DFT results

With PET-MAD-S 1.6 (machine-learned potential), we obtain for Ag4Cu5Sn2Sb (#8) (remark: doubtful: it relaxed to a cell whose proportions differ from the given one's by over 8%; without LO-TO splitting) a maximum zone-center phonon frequency (no LO-TO splitting) of 162 cm^-1.
Calculations on NiSi2 (#225) (+2% biaxial strain in (111), no Poisson relaxation) with GFN1-xTB (tight binding) (remark: without LO-TO splitting) yield a maximum zone-center phonon frequency (no LO-TO splitting) of 167 cm^-1.
Calculations on tetragonal CuI (under uniaxial strain of +2% in the [110] direction) with PET-OMAD-S+D3(BJ) (machine-learned potential) (remark: without LO-TO splitting) yield a maximum zone-center phonon frequency (no LO-TO splitting) of 176 cm^-1. In the lab, unstrained CuI (F-43m) shows a highest zone-centre phonon of 126 cm⁻¹ (300 K, inelastic neutron scattering).
Calculations on a nanosheet of WSSe (uniaxial ΔL/L0 = +2% along the in-plane direction orthogonal to a shortest lattice vector) with PET-OMat-S (machine-learned potential) (remark: without LO-TO splitting) yield a maximum zone-center phonon frequency (no LO-TO splitting) of 394 cm^-1.
Calculations on PbCd2SeTe2 (#44) with SevenNet-0 (machine-learned potential) (remark: without LO-TO splitting) yield a maximum zone-center phonon frequency (no LO-TO splitting) of 144 cm^-1.
With PBEsol+U, we obtain for B2 GdAg (remark: without LO-TO splitting) a maximum zone-center phonon frequency (no LO-TO splitting) of 110 cm^-1.
With MACE-MPA-0 (machine-learned potential), we obtain for La2ScTaO7 (Cmmm) (remark: without LO-TO splitting) a maximum zone-center phonon frequency (no LO-TO splitting) of 716 cm^-1.
Calculations on ordered Cd0.5Zn0.5S0.5Se0.5 (#25) ((100) in-plane biaxial strain of +2.25%) with PBE+D3 (remark: without LO-TO splitting) yield a maximum zone-center phonon frequency (no LO-TO splitting) of 262 cm^-1.